According to r2SCAN meta-GGA, tetragonal MgCdGa4S8 (space group P-4, #81) has a calculated minimum direct band gap of 2.98 eV.
According to HSE06 hybrid DFT, monoclinic Li2Fe3SnO8 (space group Cc, #9) has a calculated minimum direct band gap of 1.55 eV and a calculated SOC-corrected band gap of 1.23 eV.
According to r2SCAN meta-GGA, trigonal LiAgSiF6 (space group P-31c, #163) has a calculated minimum direct band gap of 3.78 eV.
At the HSE06 hybrid DFT level, trigonal LiTlNbCl6 (space group P-31c, #163) shows a calculated minimum direct band gap of 1.49 eV.
According to HSE06 hybrid DFT, triclinic Co(CH4N2S)2(SCN)2 (space group P-1, #2) has a calculated minimum direct band gap of 3.37 eV.
According to GW (G0W0 from r2SCAN), monoclinic Ca4LaO(BO3)3 (space group Cm, #8) has a calculated minimum direct band gap of 7.19 eV, a quasi-particle pole strength at the valence band top of 0.79, a QP renormalization factor Z_CBM of 0.86, a calculated SOC-corrected band gap of 7.19 eV and a calculated smallest same-k valence-to-conduction gap with SOC of 7.19 eV.
According to GW (G0W0 from r2SCAN), triclinic Hf3TiO8 (space group P-1, #2) has a calculated minimum direct band gap of 4.96 eV, a quasi-particle pole strength at the valence band top of 0.76, a QP renormalization factor Z_CBM of 0.74, a calculated SOC-corrected band gap of 4.89 eV and a calculated smallest same-k valence-to-conduction gap with SOC of 4.96 eV.
At the HSE06 hybrid DFT level, monoclinic C9H11Cl2NO2 (space group C2/m, #12) shows a calculated minimum direct band gap of 6.17 eV and a calculated SOC-corrected band gap of 6.15 eV.
Experimentally, SiP2 (Pbam) has an optical gap of 1.89 eV (300 K, optical absorption). At the HSE06 hybrid DFT level, o-SiP2 (space group Pbam, #55) shows a calculated minimum direct band gap of 1.87 eV and a calculated SOC-corrected band gap of 1.87 eV.
According to GW (G0W0 from r2SCAN), monoclinic Ag2SnF8 (space group C2/m, #12) has a calculated minimum direct band gap of 2.93 eV, a quasi-particle pole strength at the valence band top of 0.67 and a QP renormalization factor Z_CBM of 0.66.
At the HSE06 hybrid DFT level, monoclinic K6OI2Cl2 (space group C2/m, #12) shows a calculated minimum direct band gap of 3.00 eV, a calculated SOC-corrected band gap of 3.00 eV and a calculated smallest same-k valence-to-conduction gap with SOC of 3.00 eV.
At the HSE06 hybrid DFT level, rhombohedral MoSiP3O11 (space group R-3c, #167) shows a calculated minimum direct band gap of 4.38 eV.
At the HSE06 hybrid DFT level, orthorhombic GdTbAg2S4 (space group Cmm2, #35) (remark: 4f levels left out) shows a calculated minimum direct band gap of 2.23 eV.
According to HSE06 hybrid DFT, orthorhombic Na2CdBr4 (space group Cmmm, #65) has a calculated minimum direct band gap of 4.38 eV, a calculated SOC-corrected band gap of 4.27 eV and a calculated smallest same-k valence-to-conduction gap with SOC of 4.27 eV.
At the HSE06 hybrid DFT level, orthorhombic Tl5TaS4Cl2 (space group Amm2, #38) shows a calculated minimum direct band gap of 2.51 eV, a calculated SOC-corrected band gap of 2.10 eV and a calculated smallest same-k valence-to-conduction gap with SOC of 2.34 eV.
At the GW (G0W0 from r2SCAN) level, BaHfF6 (space group Cmme) shows a calculated minimum direct band gap of 11.67 eV, a quasi-particle pole strength at the valence band top of 0.80, a QP renormalization factor Z_CBM of 0.87, a calculated SOC-corrected band gap of 11.50 eV and a calculated smallest same-k valence-to-conduction gap with SOC of 11.56 eV.
According to r2SCAN+U, KLiNpBr5 (space group C2/c) has a calculated minimum direct band gap of 2.68 eV and a calculated SOC-corrected band gap of 2.53 eV.
At the HSE06 hybrid DFT level, triclinic C19H14NP (space group P-1, #2) shows a calculated minimum direct band gap of 3.69 eV and a calculated SOC-corrected band gap of 3.68 eV.
At the HSE06 hybrid DFT level, ErSeF (space group Pnma) (remark: 4f levels left out) shows a calculated minimum direct band gap of 2.90 eV.
In experiments on Al2SiO5 (Pnma), the band gap is 9.1 eV (single crystal, XPS valence edge plus core-level electron energy loss onset). According to GW (G0W0 from r2SCAN), sillimanite (Al2SiO5) has a calculated minimum direct band gap of 8.91 eV, a quasi-particle pole strength at the valence band top of 0.81 and a QP renormalization factor Z_CBM of 0.87.
At the HSE06 hybrid DFT level, Na2PuGeS4 (space group P2/m) shows a calculated minimum direct band gap of 1.03 eV.
According to HSE06 hybrid DFT, monoclinic LaNp4O12 (space group C2/m, #12) has a calculated minimum direct band gap of 2.04 eV.
According to HSE06 hybrid DFT, monoclinic Sn2TeSe3 (space group Pm, #6) has a calculated minimum direct band gap of 0.59 eV, a calculated SOC-corrected band gap of 0.35 eV and a calculated smallest same-k valence-to-conduction gap with SOC of 0.51 eV.
According to HSE06 hybrid DFT, Lu2Nb2O7 (space group Fd-3m) has a calculated minimum direct band gap of 1.45 eV.